trigonal Cu3 P1 Sb1 [P3m1], at 2 GPa by PBEsol -> V/N 15.6 Å3/atom
trigonal Ba1 O9 Sr2 Ti3 [P$\bar{3}$m1] by PBEsol -> lattice parameter a 5.543 Å, cell length c 6.782 Å, volumetric mass density 5.522 g cm⁻³, mean nearest-neighbour distance 2.116 Å, shortest Sr–X distance (X in the first shell) 2.732 Å, distance from strontium to the furthest atom in its first coordination sphere 2.781 Å
Au3Sb4Sn2 [P-3m1] by PBEsol -> lowest zone-center optical phonon frequency (negative if imaginary) 30.73 1/cm
S8 Sn3 Zr1, free-standing 2D crystal by PBE -> calculated electronic band gap 0.79 eV
B19 TiPt by rSCAN (remark: doubtful: it includes the strain energy of another functional's geometry) -> E$_{form}$ -0.99 eV atom⁻¹
In6 S2 Se1 Te3, free-standing 2D crystal by LDA (remark: doubtful) -> conduction band minimum below the vacuum level 4.68 eV
Co1 Ni1 Se1 Te1, free-standing 2D crystal by LDA (remark: doubtful: it relaxed to a cell whose proportions differ from the given one's by over 8%) -> work function φ 4.42 eV
MnP-type PdGe [Pnma] by PBEsol -> mean density of states in a window of roughly ±0.4 eV centred on E$_{F}$ 0.287 states/eV per atom
In2GaAl2P5 [Cm], +2.25% biaxial strain in the (100) plane by optB88-vdW -> hole effective mass m$_{h}$* harmonically averaged over directions 0.263 m0
cubic Hf1 Os1 [Pm$\bar{3}$m], -2% biaxial strain in the (111) plane by PBE (remark: without LO-TO splitting) -> highest optical phonon frequency at Γ 165 1/cm
MgSnO2 [P4mm], at 2 GPa by HSE06+D3(BJ) -> calculated electronic band gap 1.89 eV
tetragonal Nb1 P2 Ta1 [P4/mmm] by PET-OMat-S (machine-learned potential) -> K$_{0}$ 176 GPa
rhombohedral C1 Hf1 N1 V1 [R3m] by revPBE -> mean density of states in a window of roughly ±0.2 eV centred on E$_{F}$ 0.442 states/eV per atom, Fermi-surface average of v$_{F}$ 4.053 10⁵ m/s
monoclinic Ge1 Ni3 Pt1 Si3 [Pm], -1.2% biaxial strain in the (001) plane by PBE -> mean density of states in a window of roughly ±0.2 eV centred on E$_{F}$ 0.329 states/eV per atom, elastic strain energy 3.129 meV/atom, average of the two in-plane principal stresses (tension taken as positive) -3.150 GPa
hexagonal Ge3 Mg2 O8 [P6$_{3}$mc] by SevenNet-l3i5 (machine-learned potential) -> C$_{44}$ 49.86 GPa, Poisson's ratio (Voigt–Reuss–Hill average) 0.296, speed of sound (longitudinal, polycrystalline) 7.107 km/s, transverse elastic wave velocity in the polycrystal 3.826 km/s, Θ$_{D}$ (elastic) 577.3 K
A15 Cr$_{3}$Si by MACE-MPA-0 (machine-learned potential) -> V/N 11.4 Å3/atom; vs observed: volume 11.81 Å³/atom (diffraction)
tetragonal Al3 Rh1 Ru4 Ti2 [P4mm] by PET-OMat-S (machine-learned potential) -> lowest zone-center optical phonon frequency (negative if imaginary) 70.76 1/cm
La4ZnAs4O [P-43m], -1.5% biaxial strain in the (001) plane by PBEsol -> elastic strain energy 5.210 meV/atom, average of the two in-plane principal stresses (tension taken as positive) -2.316 GPa
rhombohedral Ni1 Si4 W1 [R$\bar{3}$m], at 2.5 GPa by LAK (remark: doubtful) -> mean density of states in a window of roughly ±0.2 eV centred on E$_{F}$ 0.133 states/eV per atom
rhombohedral C4 Ge1 Sn5 [R3m] by rev-vdW-DF2 -> E$_{form}$ 0.76 eV atom⁻¹
trigonal Mg1 Se3 Zn2 [P3m1] by PBEsol -> effective mass of electrons 0.11 m0
orthorhombic Mo2 N3 W1 [Cmc2$_{1}$], +1.5% biaxial strain in the (001) plane by r2SCAN -> calculated electronic band gap 0.00 eV
tetragonal Ca1 O6 Sn2 Sr1 [P4/mmm], on the lattice of SrPbSn2O6 by PBE (remark: doubtful) -> hole effective mass m$_{h}$* harmonically averaged over directions 1.099 m0
tetragonal Ca3 Cl2 Cu2 O4 [I4/mmm] by PET-OMat-S (machine-learned potential) -> V/N 14.9 Å3/atom
Mn4Ga3Al [Pmmm], on the lattice of Ti4Ga3Al by PBEsol -> calculated electronic band gap 0.00 eV
orthorhombic Al2 In1 N5 Sc2 [Immm] by SevenNet-l3i5 (machine-learned potential) -> E$_{form}$ -1.06 eV atom⁻¹
trigonal Mo1 N2 W1 [P3m1] by r2SCAN (remark: without LO-TO splitting) -> highest optical phonon frequency at Γ 724 1/cm
hexagonal N2 Ta1 Ti1 [P$\bar{6}$] by r2SCAN -> calculated electronic band gap 0.00 eV
trigonal Cd1 Se4 Zn3 [P3m1] by LDA -> calculated electronic band gap 0.68 eV; vs observed: Cd1 Se4 Zn3 (alloy, F-43m): band gap 2.46 eV (film, 15 K, photoluminescence)
zinc-blende SiGe by HSE06 -> calculated minimum direct energy gap 2.310 eV
orthorhombic C1 Mn1 P1 [Pmm2] by PBE -> V/N 10.7 Å3/atom
Cu2SnGeO6 [R3], at 4 GPa by PBEsol -> lattice parameter a 5.120 Å, cell length c 13.56 Å, volumetric mass density 6.709 g cm⁻³, mean nearest-neighbour distance 1.945 Å, average Cu-site bond length (6 nearest neighbors) 2.088 Å